DFT results

- ordered WSe₁.₅Te₀.₅, S_Se (site 1 of 3) in a sheet, doped with 16.7% sulfur: HSE06 hybrid DFT (remark: doubtful) electron affinity χ 5.23 eV
- TlAuS₂ [P4/mbm], (100) slab, 3.7 Å thin film: vdW-DF3-opt2 calculated bandgap energy 0.33 eV
- GaAgAu₅ [P4/mmm], v_Au× (12-fold site), 28-atom supercell: r2SCAN+SOC DOS near EF (about ±0.4 eV) 0.309 states/eV per atom
- Pt₂SnTiSe₈ [P3m1], Sn_Pt× (site 1 of 2), 36-atom supercell: optB88-vdW DOS near EF (about ±0.4 eV) 0.222 states/eV per atom
- Al₂GaN₃ [Cc]: G0W0+BSE reflectance at 589 nm 13.78 %, RI at 589 nm 2.181; vs measured: Al2GaN3 (alloy, P63mc): refractive index 2.176 (film, in the basal plane, prism coupling at 632.8 nm)
- 1T-TaS₂, Se_Ta, site fraction 1/9: vdW-DF3-opt1 DOS near EF (about ±0.4 eV) 0.391 states/eV per atom
- ZnZr₂Si [Amm2], v_Zr× (next to 4 Si and 3 Zn), 28-atom supercell: DFT (PBEsol) DOS near EF (about ±0.4 eV) 0.740 states/eV per atom
- PdBaSi₃ [I4mm], (100) slab, 8.7 Å thin film: MACE-MPA-0 (machine-learned potential) surface energy γ 0.71 J/m2
- PbInClI₂ [Cmcm], 2D sheet, 2-layer slab: DFT-LDA electron band mass 0.51 m₀
- Nb2Sn [I4/mmm], (001) surface, 13.6 Å film: DFT (PBEsol) DOS near EF (about ±0.2 eV) 0.977 states/eV per atom
- Hf3Te2 [I4/mmm], Zn substituting for Hf (10-fold site), 1 in 15: r2SCAN+D3(BJ) DOS near EF (about ±0.4 eV) 0.484 states/eV per atom
- Al₅WTi₆ [Cmmm], (010) slab, 18.5 Å thin film: r2SCAN meta-GGA electron work function 4.38 eV